zinc-blende cadmium telluride, (110)-oriented surface, thickness t = 7.0 Å by revPBE → calculated smallest direct gap 1.618 eV; vs experiment: bulk CdTe (cubic, F-43m): band gap 1.45 eV
bismuth oxyselenide (space group No. 139), (101)-oriented surface, thickness t = 3.7 Å by HSE06@PBE → calculated smallest direct gap 2.651 eV
Li4C2PN3 (space group No. 38), (110)-oriented surface, thickness t = 8.0 Å by HSE06@PBE → calculated smallest direct gap 3.968 eV
indium monoselenide (space group No. 160), freestanding sheet, thickness 1 layer by HSE06@PBE → calculated smallest direct gap 2.438 eV; vs experiment: bulk InSe (rhombohedral, R3m): smallest direct gap 1.35 eV
orthorhombic barium iodide by DFT (PBE) → calculated smallest direct gap 3.530 eV
altaite (lead(II) telluride), (001)-oriented surface, thickness t = 6.6 Å by DFT (PBE) → calculated smallest direct gap 1.234 eV; vs experiment: bulk PbTe (rocksalt, Fm-3m): smallest direct gap 0.32 eV (300 K)
indium monotelluride (space group No. 140), (101)-oriented surface, thickness t = 5.4 Å by DFT (PBEsol) → calculated smallest direct gap 0.556 eV; vs experiment: bulk InTe (tetragonal TlSe-type, I4/mcm): band gap 0.4 eV (77 K, scanning tunnelling spectroscopy)
Cd2SSe (space group P3m1) by PBE0@PBE → calculated smallest direct gap 2.359 eV
AlGaInP3 (space group No. 44), (010)-oriented surface, thickness t = 4.0 Å by DFT (PBEsol) → calculated smallest direct gap 1.656 eV
ZrMgLi2O4 (space group No. 119), (100)-oriented surface, thickness t = 4.2 Å by hybrid DFT (HSE06) → calculated smallest direct gap 5.081 eV
ordered Ge0.5Si0.5O2 (space group No. 14), (001)-oriented surface, thickness t = 4.7 Å by HSE06@PBE → calculated smallest direct gap 6.083 eV
ordered ZnS0.5Se0.5 (space group No. 156), (11-20)-oriented surface, thickness t = 5.9 Å by HSE06@PBE → calculated smallest direct gap 3.453 eV
HfPtS4 (space group P2/m) by GLLB-SC → calculated smallest direct gap 1.429 eV
ordered InSe0.5S0.5 (space group No. 160) by DFT-LDA → calculated smallest direct gap 0.278 eV
rock-salt NaBr (space group Fm-3m) by PBE+D3 → calculated smallest direct gap 4.224 eV; vs experiment: band gap 7.1 eV
hafnium disulphide (space group No. 122), (110)-oriented surface, thickness t = 7.8 Å by DFT (PBE) (remark: doubtful: the cells may differ in a second way, such as a distortion that only some of them made, so their differences needn't come from the stated change) → calculated smallest direct gap 1.879 eV
Zn3BeS3Se (space group No. 160), (11-20)-oriented surface, thickness t = 5.6 Å by DFT-LDA → calculated smallest direct gap 2.310 eV
ScInN2 (space group P3m1), (11-20) surface, 7.1 Å film by B3LYP+D3(BJ)-ATM → calculated smallest direct gap 2.784 eV
BeLiAs (space group No. 129), (100)-oriented surface, thickness t = 9.4 Å by DFT-LDA → calculated smallest direct gap 1.372 eV
silicon dioxide (space group No. 9), (010)-oriented surface, thickness t = 4.4 Å by HSE06@PBE → calculated smallest direct gap 7.320 eV; vs experiment: bulk SiO2 (P42/mnm): optical gap 8.75 eV (single crystal, 290 K, optical absorption threshold)
cadmium(II) chloride (space group No. 166), freestanding sheet, number of layers: 4 by PBE+D3(BJ) → calculated smallest direct gap 3.642 eV; vs experiment: bulk CdCl2 (R-3m): band gap 6.4 eV (single crystal, near-normal-incidence reflectance)
ordered GaTe0.5Se0.5 (space group No. 156), freestanding sheet, thickness 1 layer by HSE06@PBE → calculated smallest direct gap 1.927 eV; vs experiment: GaTe0.5Se0.5 (alloy, monoclinic, C2/m): band gap 1.8 eV (nanostructure, photoluminescence)
strontium nitride fluoride (space group No. 166) by PBE+D3(BJ) → calculated smallest direct gap 1.625 eV
Bi4Sb2STe8 (space group C2/m), sheet, 2 layers by hybrid DFT (HSE06) → calculated smallest direct gap 0.889 eV
hexagonal-diamond germanium, (0001)-oriented surface, 13.2 Å thick hydrogen-passivated film by hybrid DFT (HSE06) → calculated smallest direct gap 0.749 eV
barium hexafluorostannate (space group No. 148), (11-20)-oriented surface, thickness t = 11.4 Å by HSEsol → calculated smallest direct gap 7.193 eV
rock-salt potassium chloride, (001)-oriented surface, thickness t = 12.5 Å by hybrid DFT (HSE06) → calculated smallest direct gap 6.236 eV; vs experiment: bulk KCl (Fm-3m): band gap 8.4 eV (direct)
MgCdS2 (space group R3m) by HSE06@PBE → calculated smallest direct gap 2.838 eV
GaAl4As3Sb2 (space group R3m), (11-20) surface, 8.3 Å film by hybrid DFT (HSE06) → calculated smallest direct gap 1.923 eV
thortveitite-type Cd2As2O7 (space group C2/m) by DFT (PBE) → calculated smallest direct gap 1.912 eV
wurtzite silicon carbide by HSEsol → calculated smallest direct gap 4.963 eV; vs experiment: SiC (3C, F-43m): smallest direct gap 6.0 eV (298 K)
ordered Mg0.5Cd0.5Te (space group No. 122), (110)-oriented surface, thickness t = 9.1 Å by PBE0@PBE → calculated smallest direct gap 3.423 eV